Computed values

[DFT-PBE] cubic Co (Fm3̄m), (111) face, 8.1 Å film: net magnetic moment = 1.67 μB/atom
[DFT-r2SCAN] monoclinic Sn₄Ge₁₀SiC (Pm) (remark: doubtful: it includes the strain energy of another functional's geometry): energy of mixing from Sn2Ge5Si and Sn2Ge5C in the Pm structure = -60.62 meV/atom
[DFT-PBEsol] monoclinic NbVO₅ (Cm), (010) face, 9.3 Å film: electron affinity = 5.04 eV
[DFT-PBE] RuCoSi (P-62m), Ni substituting for Ru, 16.7% Ni: density of states within about 0.4 eV of the Fermi level = 1.059 states/eV per atom, spin polarisation near the Fermi level = -22.27 %, net spin moment of the cell = 6.925 μB, largest spin moment on one atom = 1.053 μB
[r²SCAN+D3(BJ)] monoclinic Hf₃ZrSe₈ (C2/m), sheet, 2 layers: electron affinity = 5.06 eV
[DFT-PBEsol] rock-salt TiN (Fm-3m), (110) surface, 8.9 Å film: density of states within about 0.2 eV of the Fermi level = 0.387 states/eV per atom
[DFT-PBE] WMoSeTe3 (P3m1), As substituting for Te (site 2 of 3), 1 in 12 (remark: doubtful: it includes the strain energy of another functional's geometry): substitution energy = 0.53 eV
[PW91] orthorhombic Si₃Ge₂Sn (Imm2) (remark: doubtful: it includes the strain energy of another functional's geometry): formation energy = 0.10 eV/atom
[HSE06@PBE] tetragonal YOI (P4/nmm), sheet, 1 layer: theoretical band gap = 4.68 eV
[DFT-PBEsol] CrB4 (Immm): lattice constant a = 2.829 Å, lattice constant b = 4.709 Å, lattice constant c = 5.464 Å, density = 4.344 g/cm³, mean distance to the nearest neighbour = 1.795 Å, mean distance from Cr to its 12 nearest neighbours = 2.155 Å; vs measured: a = 2.866, b = 4.744, c = 5.477 Å (diffraction, on the paper's own axes); CrB4 (orthorhombic, Pnnm): density = 4.25 g/cm³
[MACE-MPA-0 (machine-learned potential)] tetragonal CoRh (P4/mmm): volume = 12.7 Å³/atom
[DFT-PBE] RuFe, (110) film, about 8 Å thick, with Os for the outermost Ru: work function = 4.85 eV
[PBE+D3(BJ)] monoclinic Y₂C₂IBr (Cm), sheet, 1 layer (remark: doubtful): work function = 4.52 eV
[HSE06@PBE] monoclinic AgP₂SbSe₆ (C2), sheet, 1 layer: theoretical band gap = 2.28 eV
[vdW-DF-cx] orthorhombic HfZrTi₂VN₅ (Imm2): density of states within about 0.4 eV of the Fermi level = 0.511 states/eV per atom, spin polarisation near the Fermi level = 8.90 %, largest spin moment on one atom = 0.524 μB
[PBE+D3(BJ)] ZrPbPBr (Pmn21), sheet, 1 layer: density of states within about 0.2 eV of the Fermi level = 0.422 states/eV per atom
[PET-OMat-S (machine-learned potential)] AlGaN2 (P-4m2), (100) surface, 14.1 Å film: surface energy = 1.98 J/m2
[DFT-PBE] rhombohedral Hf₃Ge₃N₈ (R3), neutral interstitial nitrogen, 28-atom cell, from the pure elements (remark: doubtful: it includes the strain energy of another functional's geometry): formation energy = 1.69 eV
[DFT-PBE] monoclinic SrSiN₂ (P2₁/c): volume = 14.2 Å³/atom; vs measured: volume = 13.71 Å³/atom (150 K, diffraction)
[PBE+D3] rhombohedral Cd₅STe₄ (R3m), (112̄0) face, 4.6 Å film: electron affinity = 3.46 eV
[PBE+D3(BJ)] rhombohedral GaTe (R3m), sheet, 2 layers (remark: doubtful): ionization energy = 4.88 eV; vs measured: GaTe (C2/m): ionisation energy = 4.95 eV
[DFT (LDA)] hexagonal ZrTiN₂ (P6̄m2), (112̄0) face, 7.7 Å film: density of states within about 0.2 eV of the Fermi level = 0.554 states/eV per atom
[DFT-PBEsol] monoclinic Co₄SiGe (P2₁/m), (010) face, 7.4 Å film: net magnetic moment = 0.55 μB/atom
[DFT-PBEsol] stannite Cu₂HgSiTe₄, gallium-for-silicon substitution, 1 in 4: substitution energy = -0.63 eV
[PBE+D3] rhombohedral Li₄AgCl₅ (R3̄m), mercury-for-lithium substitution (site 2 of 2), 1 in 12 (remark: doubtful): net spin moment of the cell = 0.123 μB, largest spin moment on one atom = 0.042 μB
[DFT-PBE] MgCuAl2 (Cmcm), (001) surface, 10.6 Å film: density of states within about 0.2 eV of the Fermi level = 0.458 states/eV per atom
[PET-OMat-S (machine-learned potential)] ZrRuO4 (Cmmm), neutral Ru vacancy, 24-atom cell, from the pure elements: formation energy = 3.79 eV
[DFT-PBEsol] RuCoSi2 (P4/mmm), (110) surface, 4.1 Å film: surface energy = 1.67 J/m2
[PET-OMat-S (machine-learned potential)] rhombohedral NaLiNb₂O₆ (R3), barium-for-sodium substitution, 1 in 4: substitution energy = -1.18 eV
[DFT-PBE] tetragonal CaF₂ (I4/mmm), lutetium-for-calcium substitution, under +1% of biaxial strain in the (001) plane, 1 in 8 (remark: doubtful): lattice constant c = 5.536 Å, mean distance from the doped site to its 8 nearest neighbours = 2.294 Å, change in volume per atom = 0.895 %
[DFT-PBEsol] monoclinic InGa₂N₃ (Cm), lead-for-indium substitution (site 1 of 2), 1 in 4: lattice constant a = 17.24 Å, lattice constant b = 3.301 Å, lattice constant c = 5.767 Å, mean distance from the doped site to its 4 nearest neighbours = 2.228 Å, change in volume per atom = 2.050 %
[DFT-PBEsol] orthorhombic IrCo₂ (Immm), (100) face, 3.9 Å film (remark: doubtful): surface energy = 3.30 J/m2